| Formula | Symmetry | System | Theory | Remark | Result | experiment |
|---|---|---|---|---|---|---|
| Ba₄Te₃Se | Pm-3m | - | PBE+D4 | - | energy of mixing from BaTe and BaSe in the Fm-3m structure 48.70 meV/atom | - |
| Mg3P2 | P-3m1 | (11-20) surface, 10.3 Å film | PBEsol+D3 | - | electron affinity 3.41 eV | - |
| rock-salt SnTe | Fm-3m | (001) surface, 6.3 Å film | PET-OMat-S (machine-learned potential) | - | surface energy 0.08 J/m² | - |
| Zr₂Sn₂SSe₇ | Cm | - | PBE+D3(BJ) | - | mean spacing of the layers 5.958 Å | - |
| orthorhombic MgSiO₃ perovskite(001) surface | - | 7.1 Å film | rigid-ion Morse (force field) | - | surface energy 1.85 J/m² | - |
| In₂SeS | P6₃mc | substitutional N on the S site (N_S), 1 in 8 | r2SCAN+D3(BJ) | - | net spin moment of the cell 1 μB; largest spin moment on one atom 0.509 μB | - |
| TiPtSe₃Te | Cm | nanosheet, 1 layer | PBE+D3(BJ) | doubtful | work function 4.45 eV | - |
| C54 TiSi₂(001) surface | - | 10.7 Å film | LDA | - | work function 3.93 eV | TiSi2 (Fddd): work function 3.95 eV |
| Al2B2As3Sb | Cm | - | SevenNet-l3i5 (machine-learned potential) | - | formation energy -0.02 eV per atom | - |
| SnSi4C3Ge2 | R3m | - | r²SCAN | - | density of states within about 0.2 eV of the Fermi level 0.108 states/eV per atom | - |
| Co₂TaNb₅S₁₂ | P321 | - | RPBE | - | density of states within about 0.4 eV of the Fermi level 0.475 states/eV per atom | - |
| Cd₂Hg₂ZnS₅(100) surface | Imm2 | 4.1 Å film | GGA-PBEsol | - | surface energy 0.29 J/m² | - |
| Lu2TaNbO8 | P2 | neutral Nb-on-Lu antisite (site 2 of 2), 24-atom cell | GGA-PBEsol | - | net spin moment of the cell 1.999 μB; largest spin moment on one atom 1.049 μB | - |
| TaWN₂(11-20) surface | P3m1 | 4.5 Å film | GGA-PBE | doubtful: the cells may differ in a second way, such as a distortion that only some of them made, so their differences needn't come from the stated change | density of states within about 0.2 eV of the Fermi level 0.341 states/eV per atom | - |
| Ga₄AlAs₄Sb(010) surface | Cm | 4.1 Å film | GGA-PBEsol | - | mean distance to the nearest neighbour 2.420 Å; distance between the film's outermost nuclei 3.166 Å; shortest distance between two atoms 2.393 Å | - |
| TiPtSi(010) surface | Pnma | 3.8 Å film | r2SCAN+SOC | - | calculated band gap 0.00 eV | - |
| CuPt-ordered Ga₂AsSb | R3m | - | GGA-PBE | - | volume 27.5 Å³ per atom | - |
| AlB2-type HfB2 | P6/mmm | - | revPBE | - | density of states within about 0.4 eV of the Fermi level 0.095 states/eV per atom | - |
| wurtzite CdTe | P63mc | (10-10) surface, 12.1 Å film | WC | - | calculated smallest direct gap 1.135 eV | CdTe (P63mc): band gap 1.47 eV (film, UV-Vis absorption) |
| SnGeSi(100) surface | C2/m | 12.4 Å film, hydrogen-capped | r²SCAN | - | ionization potential 4.53 eV | - |
| Mg₆SnAs | Amm2 | substitutional Ag on the Mg site (Ag_Mg) (next to 10 Mg and 2 Sn), 16.7% Ag | GGA-PBEsol | - | lattice constant a 4.990 Å; lattice constant b 6.000 Å; lattice constant c 11.01 Å; mean distance from the doped site to its 12 nearest neighbours 3.069 Å; change in volume per atom -6.402 % | - |
| Hf₄ZrC₅ | Immm | - | PET-MAD-S 1.6 (machine-learned potential) | - | volume 12.6 Å³ per atom | - |
| Y₂C electride(11-20) surface | - | 5.3 Å film | r²SCAN | - | density of states within about 0.2 eV of the Fermi level 0.930 states/eV per atom | - |
| Mg₂SnSiN₄(100) surface | I-4 | 7.1 Å film | PET-OMat-S (machine-learned potential) | - | surface energy 2.65 J/m² | - |
| wurtzite AlSb(10-10) surface | - | 7.5 Å film | GGA-PBEsol | - | surface energy 0.54 J/m² | - |
| CoCu₃(001) surface | C2/c | 5.3 Å film | GGA-PBE | - | calculated band gap 0.00 eV | - |
| cubic ZrOS | - | - | GGA-PBEsol | - | lattice constant a 5.675 Å; density 5.061 g/cm³; mean distance to the nearest neighbour 2.240 Å; shortest distance between two atoms 2.071 Å | a = 5.701 Å (single crystal, 295 K, single-crystal X-ray diffraction), density 4.87 g/cm³ (cubic) |
| zincite (ZnO) | - | substitutional N on the O site (N_O), 1 in 18 | GGA-PBE | - | lattice constant a 3.273 Å; lattice constant c 5.309 Å; mean distance from the doped site to its 4 nearest neighbours 1.955 Å; change in volume per atom -0.095 % | - |
| Zn₄Si₃GeN₈ | P1 | - | GGA-PBEsol | - | density 5.228 g/cm³; mean distance to the nearest neighbour 1.823 Å; lattice constant a 5.068 Å; lattice constant b 5.290 Å; lattice constant c 6.285 Å; mean distance from Ge to its 4 nearest neighbours 1.853 Å | - |
| α-AgGaO2 | R-3m | neutral O interstitial, 28-atom cell, from the pure elements | MACE-MPA-0 (machine-learned potential) | - | formation energy 1.71 eV | - |
| GaSe | - | nanosheet | LAK | - | electron affinity 3.55 eV | - |
| Cd2Sn2Hg4Te7S | I4/mmm | - | GGA-PBE | - | formation energy -0.15 eV per atom | - |